DFT results

tetragonal SrMg2Sn2 intermetallic [I4/mmm] by GGA-PBEsol -> volume per atom 28.3 Å^3/atom
orthorhombic MoCo intermetallic [Pmma] by HSEsol -> volume per atom 12.1 Å^3/atom
PbCdSn2Se4 [C2/m], -1.5% biaxial strain in the (010) plane by PET-OMat-S (machine-learned potential) -> volume per atom 27.1 Å^3/atom
NbV2Rh3 [P4/mmm] by SCAN -> volume per atom 14.0 Å^3/atom
tetragonal Ti2WIn intermetallic [P4/mmm] by r2SCAN-L -> volume per atom 17.5 Å^3/atom
rhombohedral In2Al3AsBi4 [R3m] by DFT-LDA -> volume per atom 31.2 Å^3/atom
tetragonal ZnSc2InN (zinc scandium indium nitride) [P4/mmm] by DFT-LDA -> volume per atom 15.8 Å^3/atom
rhombohedral Ga4C3 (gallium carbide) [R-3m], -1.6% biaxial strain in the (0001) plane by PET-OMat-S (machine-learned potential) -> volume per atom 12.4 Å^3/atom
orthorhombic Ca2AsF [Pmmn] by r2SCAN+D4 -> volume per atom 22.1 Å^3/atom
rhombohedral ordered Mg0.4Zn0.6S0.8Te0.2 [R3m] by r²SCAN -> volume per atom 22.6 Å^3/atom
trigonal SrAl2C2 (strontium aluminum carbide) [P-3m1], +2.4% biaxial strain in the (0001) plane by rSCAN -> volume per atom 14.7 Å^3/atom
Mo2Si [I4/mcm] by HSE03 -> volume per atom 14.3 Å^3/atom
tetragonal MgCuZnCdSe4 [I-4], at 2 GPa by r²SCAN -> volume per atom 23.6 Å^3/atom
rhombohedral LaNiCu2 intermetallic [R3m] by WC -> volume per atom 17.2 Å^3/atom
hexagonal Ti2As (titanium arsenide) [P-62m] by LAK -> volume per atom 16.4 Å^3/atom
triclinic ordered AuSeI0.25Br0.75 [P1] by GGA-PBEsol -> volume per atom 28.1 Å^3/atom
hexagonal vanadium monoselenide [P-6m2] by BEEF-vdW -> volume per atom 15.8 Å^3/atom; vs experiment: VSe (P63/mmc): volume = 16.59 Å³/atom (diffraction)
rhombohedral Cr3N2 (chromium nitride) [R-3m], -1.6% uniaxial strain along [1-100] by GGA-PBEsol -> volume per atom 8.5 Å^3/atom
MgMnSi [P4/nmm] by rev-vdW-DF2 -> volume per atom 15.3 Å^3/atom
monoclinic ordered Zn0.5Cd1.5OS [C2] by MACE-MPA-0+D3(BJ) (machine-learned potential) -> volume per atom 18.9 Å^3/atom
rhombohedral In7PAs6 [R3m] by HSE -> volume per atom 28.1 Å^3/atom
trigonal Lu3Sb2S [P-3m1] by GGA-PBEsol -> volume per atom 24.1 Å^3/atom
trigonal LuInW2O8 (lutetium indium tungsten oxide) [P-3m1] by r²SCAN -> volume per atom 19.0 Å^3/atom
hexagonal BaCuP (barium copper phosphide) [P63/mmc] by PET-MAD-S 1.6 (machine-learned potential) -> volume per atom 23.3 Å^3/atom
rhombohedral Ag2PbCdCl6 (silver lead cadmium chloride) [R3] by DFT-LDA -> volume per atom 23.4 Å^3/atom
tetragonal SrRhSi6 (strontium rhodium silicide) [P4/mmm] by GGA-PBEsol -> volume per atom 17.0 Å^3/atom
Al3Zn2Sn [P4/mmm] by SOGGA -> volume per atom 17.2 Å^3/atom
orthorhombic Ru2CuAl3 intermetallic [Cmmm], at 7.5 GPa by HSE -> volume per atom 12.6 Å^3/atom
monoclinic ordered Mg0.6Hg0.4Se0.6Te0.4 [Cm] by PET-OMat-S (machine-learned potential) -> volume per atom 31.0 Å^3/atom
orthorhombic CaAg4P2 (calcium silver phosphide) [Cmmm], +0.8% biaxial strain in the (001) plane by vdW-DF-C09 -> volume per atom 18.2 Å^3/atom
tetragonal Y3PdZn2 intermetallic [P4/mmm] by mBEEF -> volume per atom 22.3 Å^3/atom
bct indium by r²SCAN -> volume per atom 26.3 Å^3/atom; vs experiment: volume = 26.14 Å³/atom (diffraction)